- Cs24O7Te4 (space group Pm): r2SCAN+rVV10 energy of formation -1.15 eV/atom
- Ir₁₅Ga₁₆ (space group Fm3̄m): r2SCAN calculated band gap 0.00 eV
- Ti₅CN₃ (space group P1): r2SCAN shear modulus 148 GPa, Young's modulus 367 GPa
- Ba3PdV4(PO4)8 (space group P1): r2SCAN+U volume 13.7 Å³/atom
- FePt (space group I4₁/amd): r2SCAN volume 14.0 Å³/atom; vs expt.: FePt (P4/mmm): volume = 13.70 Å³/atom (diffraction)
- ordered Mg₀.₅Zn₀.₅As (space group P2₁2₁2₁): r2SCAN+rVV10 energy of formation -0.37 eV/atom
- Zr₁₆C₈Te₇I (space group P6̄m2): r2SCAN shear modulus 90 GPa, Young's modulus 221 GPa
- ThSiS₄ (space group I4₁/acd): r2SCAN net moment 0.00 μB/atom
- (111)-oriented Zr₅Pt₂In₄ surface (space group Cmmm): r2SCAN work function 4.15 eV
- ThPaO4 (space group Fd-3m): r2SCAN volume 14.2 Å³/atom
- ordered In₀.₅Ga₀.₅Te (space group P6₃mc): HSE06 energy of formation -0.44 eV/atom
- (001)-oriented Ca₃Ag₈BeV₁₆O₄₈ surface (space group P1): PBEsol (remark: perhaps lowered by a distortion) surface energy 0.56 J/m2
- ZnSc₂Se₄ (space group Pnma): r2SCAN density 4.70 g/cm³, energy above competing phases 35 meV/atom, cohesive energy 4.42 eV/atom
- Tl3Y5O12 (space group R-3): HSE06 net moment 0.00 μB/atom
- In34GaBi33O (space group P1): r2SCAN net moment 0.00 μB/atom
- Al₃SbI₆ (space group Cm): r2SCAN+rVV10 shear modulus 9 GPa, Young's modulus 23 GPa
- MgNiCu (space group Imma): r2SCAN mean energy of a set of vacancies 1.41 eV
- CsBeAlTe3 (space group C2/c): HSE06 calculated least direct gap 2.82 eV, calculated band gap with spin-orbit coupling 2.54 eV
- alpha-LiAlO₂: r2SCAN calculated least direct gap 7.60 eV
- (012)-oriented La₃P₂N surface (space group Pnma): r2SCAN surface energy 0.78 J/m2
- (101̄0)-oriented Hf₂WC₃ surface (space group P6₃/mmc): the study of adsorption in HSE06 (starting from r2SCAN's structures) adsorption energy of H by HSE06 -1.00 eV, adsorption energy of N by HSE06 -1.27 eV, adsorption energy of H less that of N by HSE06 0.27 eV
- Ta5Ge3 (space group I4/mcm): r2SCAN bulk modulus 210 GPa
- Ca₂Ir (space group Fm3̄m): r2SCAN+rVV10 shear modulus 22 GPa, Young's modulus 57 GPa
- K2TlIn9Ga6O24 (space group P-3m1): r2SCAN net moment 0.00 μB/atom
- delafossite PrCuO₂: r2SCAN bulk modulus 114 GPa
- VRu₃Ir₂ (space group P6̄2m): PBEsol phonon-limited resistivity at 300 K along the best direction 14.59 μΩ cm, ratio of the highest to the lowest resistivity by direction 1.01, phonon-limited resistivity at 77 K by Ziman's formula 1.63 μΩ cm, rise of the phonon-limited resistivity with temperature at 300 K 0.381 % per K, Drude lifetime of the electrons at 300 K 14.7 fs, plasma energy in PBEsol 4.76 eV
- BaPbSnTeSe₂ (space group Pmn2₁): r2SCAN+rVV10 net moment 0.00 μB/atom
- CaCoSi2 (space group Cmcm), (131) surface, no spin: r2SCAN work function 3.88 eV
- CsScHf3Te2S6 (space group P-3m1): r2SCAN+rVV10 net moment 0.00 μB/atom
- Zr₂Be₂I (space group P6₃/mmc): r2SCAN energy of formation -0.41 eV/atom
- (130)-oriented ThGeO surface (space group Pmmm): r2SCAN (remark: on (130), with the saddle 0.29 eV below the gas) barrier to splitting gaseous NH3 in r2SCAN 0.00 eV
- ReBr₃ (space group P2₁/m): r2SCAN+rVV10 net moment 0.00 μB/atom